First-principles data

LDA gives the (11-20) facet of trigonal ordered MgSe0.25Te0.75 (space group P3m1) (slab thickness = 11.3 Å) an electron affinity (EA) of 3.82 eV.
PBEsol predicts that the (11-20) facet of trigonal Cu2InScO4 (space group P-3m1) (slab thickness = 4.9 Å) has a surface energy γ of 1.08 J m⁻².
HSE06@PBE predicts that the (110) facet of tetragonal ordered Ga0.5Al0.5N (space group P4/mmm) (slab thickness = 12.4 Å) has a calculated lowest direct band-gap energy E_dir of 2.716 eV.
PBEsol0 gives monoclinic MgCd2Zn3O6 (space group C2) a calculated largest spacing between adjacent energy levels near the Fermi level of 2.636 eV and a calculated electronic gap between occupied and empty levels of 2.636 eV.
PBEsol gives the (110) facet of tetragonal RuIr (space group P4/mmm) (slab thickness = 5.7 Å) a work function Φ of 5.27 eV.
SevenNet-0 (machine-learned potential) predicts that orthorhombic PbFe2S3 (space group Cmcm) (remark: doubtful: it relaxed to a cell whose proportions differ from the given one's by over 8%) has a V/N of 21.0 Å^3/atom.
PBEsol gives the (110) facet of cubic Li2IrGa (space group F-43m) (slab thickness = 6.3 Å) a surface energy γ of 1.21 J m⁻².
PBEsol predicts that SrCrO4 (space group P21/c) has a formation enthalpy of -2.47 eV atom⁻¹. When it is measured, the formation enthalpy is -1435 kJ/mol, or -2.479 eV/atom (monoclinic).
r2SCAN gives the (100) surface of HPbOBr (space group Pnma) (3.6 Å film) an electron affinity (EA) of 3.11 eV.
PBE predicts that a nanosheet of trigonal WSSe (space group P-3m1) (1-layer-thick film) has a calculated lowest direct band-gap energy E_dir of 1.824 eV. As measured, WSSe (alloy, P63/mmc) has an optical gap of 1.77 eV (1 layer, micro-photoluminescence peak).
HSE06@PBE gives the (11-20) facet of rhombohedral BaCO3 (barium carbonate) (space group R3m) (slab thickness = 8.1 Å) an ionization potential of 6.45 eV.
revTPSS predicts that monoclinic LaYTa2O8 (space group P2) has a calculated largest spacing between adjacent energy levels near the Fermi level of 4.043 eV and a calculated electronic gap between occupied and empty levels of 4.043 eV.
PBEsol predicts that hexagonal iron monotelluride (remark: doubtful) has a formation enthalpy of 0.05 eV atom⁻¹.
PBEsol predicts that WCu5 (space group P6322) (remark: without LO-TO splitting) has a maximum zone-center phonon frequency (no LO-TO splitting) of 241 cm-1.
PBEsol gives orthorhombic Al4SnSiO10 (space group Amm2) an effective mass of electrons of 0.54 m0.
PET-OMat-S (machine-learned potential) gives tetragonal HfTi2N3 (space group I4/mmm) an elastic stiffness constant C44 of 116.0 GPa, an isotropic Poisson ratio (VRH) of 0.259, a speed of sound (longitudinal, polycrystalline) of 7.357 km s⁻¹, a transverse elastic wave velocity in the polycrystal of 4.194 km s⁻¹ and a Θ_D (elastic) of 635.0 K.
PBEsol predicts that a (100)-oriented film of ordered Ga0.25Al0.75 (thickness ≈ 13 Å, indexed as {211} in the underlying cubic cell, Ge substituted for the outermost Ga) has a work function Φ of 4.51 eV.
HSE06@PBE predicts that a nanosheet of 3R-molybdenum diselenide (space group R3m) (thickness of 3 layers) (remark: doubtful) has an ionization potential of 5.13 eV.
MS2 gives the (001) facet of FeB-type titanium monosilicide (space group Pnma) (slab thickness = 12.3 Å) a work function Φ of 4.15 eV.
PBEsol predicts that a nanosheet of ordered GeAs0.5P0.5 has an ionization potential of 5.42 eV.
HSE03 predicts that TaVNb2O10 (space group P1) (remark: doubtful: it includes the strain energy of another functional's geometry) has a ΔH_mix relative to TaNbO5 (Cm) and VNbO5 (Cm) of 21.53 meV per atom.
HSE06@PBE gives a neutral sulfur vacancy (VS) (site 1 of 3) in 6H-zinc(II) sulfide (supercell size: 36 atoms) a calculated largest spacing between adjacent energy levels near the Fermi level of 2.619 eV and a calculated electronic gap between occupied and empty levels of 2.619 eV. In the lab, undoped ZnS (6H, P63mc) shows a band gap of 3.84 eV.
PBEsol gives neutral zirconium on the titanium site (ZrTi) in cubic ordered Zr0.25Ti0.75N (space group Pm-3m) (supercell size: 32 atoms) a DOS within ~0.4 eV of E_F of 0.392 states/eV per atom.
PBE+D3(BJ) gives a sheet of MoSeTe (space group P63mc) (1 layer) (remark: doubtful) an ionization potential of 4.75 eV.